Simulation summary

PBEsol gives CaPd3Si2 (space group P6/mmm) a lowest q = 0 optical phonon frequency ν$_{opt}$ (minus sign if imaginary) of 64.08 1/cm.
LDA predicts that Ga$_{2}$Na$_{2}$SeTe$_{3}$ (space group Fmm2, orthorhombic) (-1.2% isotropic strain within the (010) plane) (remark: doubtful: the gap is so narrow that the bands may be inverted) has an orientationally averaged effective hole mass (harmonic average) of 0.463 m0.
PBEsol predicts that MnCaAsH (space group P4/nmm, tetragonal) has a lowest q = 0 optical phonon frequency ν$_{opt}$ (minus sign if imaginary) of 126.9 1/cm.
PBEsol gives Y4N2STeSe (space group P-1) (P-1-ordered, unlike-pair fraction 80%) an E$_{form}$ of -1.86 eV/atom.
rev-vdW-DF2 predicts that Pd$_{2}$SbTe$_{3}$ (space group P$\bar{3}$m1, trigonal) has a volume per atom of 25.6 Å³ per atom.
GFN1-xTB (tight binding) gives carborundum (space group P3m1, trigonal) (+2% isotropic strain within the (11$\bar{2}$0) plane) a m$_{e}$* of 0.62 m0. As measured, unstrained SiC (alpha, wurtzite, P63mc) has an electron mass of 0.6 m_e (300 K).
SCAN gives GaNiHf (space group P$\bar{6}$2m, hexagonal) (+3% [0001] uniaxial strain) a DOS within ~0.2 eV of E$_{F}$ of 0.383 states/eV per atom.
HISS gives PbSn$_{4}$SiN$_{2}$ (space group P2/m, monoclinic) a volume per atom of 19.5 Å³ per atom.
r²SCAN gives PbMgLa2O5 (space group Immm) (on the lattice of BaMgLa2O5) an orientationally averaged effective hole mass (harmonic average) of 0.969 m0.
BEEF-vdW gives iron(III) oxide bromide (space group P2/c, monoclinic) a volume per atom of 19.4 Å³ per atom.
r²SCAN+D3(BJ) gives RhTeCl (space group C2/m, monoclinic) (+1.2% shear deformation between [001] and [010]) an orientationally averaged effective hole mass (harmonic average) of 1.209 m0, an E$_{strain}$ of 0.338 meV per atom and a shearing stress of 0.380 GPa.
PBEsol+U predicts that KHgN3O6 (space group R3) has an orientationally averaged effective hole mass (harmonic average) of 1.414 m0.
r²SCAN gives GaLiRu$_{4}$Ge$_{2}$ (space group P4/mmm, tetragonal) a mass density of 9.891 g cm⁻³, an average distance from each atom to its closest neighbor of 2.570 angstrom, a lattice parameter a of 4.213 angstrom, a cell length c of 5.922 angstrom and a mean distance d$_{avg}$ of the 8 nearest atoms from the Ru site of 2.575 angstrom.
PBEsol predicts that In$_{5}$Cu$_{3}$Co$_{2}$ (space group P3m1, trigonal) has a magnetic moment per atom of 0.17 μB/atom.
TM gives PtCoSn (space group C2/m) (remark: doubtful: it includes the strain energy of another functional's geometry) an E$_{form}$ of -0.23 eV/atom.
MACE-MPA-0 (machine-learned potential) predicts that PtPd$_{3}$Te$_{6}$ (space group R3m, rhombohedral) (remark: without LO-TO splitting) has a highest optical phonon frequency at Γ of 170 1/cm.
PET-OMAD-S (machine-learned potential) predicts that In$_{4}$Pd$_{2}$CaSrSi$_{2}$ (space group C2, monoclinic) has an E$_{form}$ of -0.45 eV/atom.
PBEsol gives Au$_{3}$Pt$_{2}$ (space group I4/mmm, tetragonal) a mass density of 20.17 g cm⁻³, an average distance from each atom to its closest neighbor of 2.822 angstrom, a lattice parameter a of 2.822 angstrom, a cell length c of 20.28 angstrom and a mean distance d$_{avg}$ of the 12 nearest atoms from the Au site of 2.844 angstrom.
vdW-DF gives RhIrMn$_{3}$Se$_{8}$ (space group Cm, monoclinic) (under 1 GPa) (remark: not the ground state) a calculated bandgap of 0.00 eV.
r²SCAN predicts that NiPt$_{3}$MnFe (space group P4mm, tetragonal) (remark: not the ground state) has a calculated bandgap of 0.00 eV.
DD-r²SCANH predicts that Li3ClI2 (space group Imm2) has a calculated E$_{g}$ (direct) of 6.697 eV.
SCAN gives Cr$_{2}$YGe$_{2}$ (space group I4/mmm, tetragonal) (remark: doubtful: it includes the strain energy of another functional's geometry) an E$_{form}$ of -0.63 eV/atom.
HSE06 gives Mg$_{6}$Ca$_{3}$Sb$_{2}$PAs$_{3}$ (space group P31m, trigonal) an E$_{form}$ of -0.98 eV/atom.
SevenNet-0 (machine-learned potential) gives Cd5Zn2Se2Te5 (space group R3m) (+2.4% uniaxial strain along [0001], other dimensions held) an E$_{strain}$ of 3.539 meV per atom and a uniaxial stress (tension positive) of 1.436 GPa.
SOGGA predicts that NbW2Mo4 (space group C2/m) has a volume per atom of 15.6 Å³ per atom.
r²SCAN gives AuCu3 (space group Pmm2) a lattice parameter a of 2.701 angstrom, a lattice constant b of 4.298 angstrom, a cell length c of 4.549 angstrom, a mass density of 12.19 g cm⁻³ and an average distance from each atom to its closest neighbor of 2.580 angstrom.
PBEsol gives rock-salt baria a bulk modulus B$_{0}$ of 78 GPa. Experimentally, it has a bulk modulus of 66.2 GPa (halite, 298 K, isothermal, K' fixed at 5.7).
r²SCAN predicts that TaNa$_{3}$Se$_{4}$ (space group I$\bar{4}$2m, tetragonal) has a calculated bandgap of 2.60 eV.
OFR2 gives ZnHg$_{2}$Te$_{3}$ (space group Immm, orthorhombic) a DOS within ~0.2 eV of E$_{F}$ of 0.557 states/eV per atom.
rev-vdW-DF2 gives arsenic(II) sulfide (space group C2/c, monoclinic) (remark: doubtful: it relaxed to a cell whose proportions differ from the given one's by over 8%) a volume per atom of 24.5 Å³ per atom. When it is measured, the volume is 25.21 Å³/atom (diffraction).
r²SCAN gives Ga$_{2}$La (space group P6/mmm, hexagonal) (-2.4% isotropic strain within the (11$\bar{2}$0) plane) a DOS within ~0.2 eV of E$_{F}$ of 0.452 states/eV per atom, a mean magnitude of the group velocity on the Fermi surface of 5.208 10⁵ m/s, an E$_{strain}$ of 15.09 meV per atom and a mean in-plane normal stress in the tension-positive convention of -4.279 GPa.
PET-OMAD-S (machine-learned potential) predicts that Zn$_{4}$P (space group Pm$\bar{3}$m, cubic) has a second-order elastic constant C$_{11}$ of 129.7 GPa, a second-order elastic constant C$_{12}$ of 22.07 GPa and a second-order elastic constant C$_{44}$ of -9.28 GPa.